First-principles data

r2SCAN predicts that K2Sr2Mg5TiSnSb6TeO30 [P3] has a mean atomic volume of 13 A^3/atom.

r2SCAN gives CuAmO2 [R-3m] a mean atomic volume of 17 A^3/atom.

r2SCAN predicts that Ta4RePt2 [P21/m] has a mean atomic volume of 17 A^3/atom.

r2SCAN predicts that Sr4HfTiGe2O12 [P3221] has a mean atomic volume of 12 A^3/atom.

r2SCAN gives CoNiAlSi2 [P3m1] a mean atomic volume of 12 A^3/atom.

r2SCAN gives MnNi8Ga7 [Pmmm] a mean atomic volume of 12 A^3/atom.

r2SCAN+U predicts that Ni3TeO6 [Ia-3] has a mean atomic volume of 11 A^3/atom. Experiment gives Ni3TeO6 (R3) a volume of 10.37 Å³/atom (292 K, diffraction).

r2SCAN gives Ti2CH [R-3m] a mean atomic volume of 10 A^3/atom.

LDA predicts that La2NiP [Cmcm] has a mean atomic volume of 24 A^3/atom.

PBEsol predicts that Ti6InGa [P-6m2] has a mean atomic volume of 17 A^3/atom.

r2SCAN+rVV10 gives Pr4PdO7 [C2/m] a mean atomic volume of 15 A^3/atom.

r2SCAN gives CsTa14W20Sb4 [P4/mmm] a mean atomic volume of 19 A^3/atom.

r2SCAN+U predicts that GaCrO4 [Cmcm] has a mean atomic volume of 11 A^3/atom.

r2SCAN predicts that NaAlGe2P4 [Pc] has a mean atomic volume of 22 A^3/atom.

r2SCAN+rVV10 predicts that CuZn4S4Cl [P213] has a mean atomic volume of 20 A^3/atom.

r2SCAN gives Mg5Al3 [P63/mcm] a mean atomic volume of 21 A^3/atom.

r2SCAN+rVV10 gives RbInTeSe [R3m] a mean atomic volume of 32 A^3/atom.

r2SCAN+rVV10 predicts that Ba3AuO4 [Cmmm] has a mean atomic volume of 19 A^3/atom.

r2SCAN gives Sr2ZnO3 [Immm] a mean atomic volume of 15 A^3/atom.

r2SCAN predicts that NaSbO3 [R-3c] has a mean atomic volume of 11 A^3/atom. Experimentally, NaSbO3 (R-3) has a volume of 12.92 Å³/atom (diffraction).

r2SCAN predicts that Ti7AlBi2O2 [I4/mmm] has a mean atomic volume of 16 A^3/atom.

r2SCAN+U gives CrTi23O48 [Cm] a mean atomic volume of 12 A^3/atom.

r2SCAN gives NaLiTa7C6N2 [P3m1] a mean atomic volume of 12 A^3/atom.

r2SCAN+rVV10 gives CaY2HfSe6 [Pmn21] a mean atomic volume of 24 A^3/atom.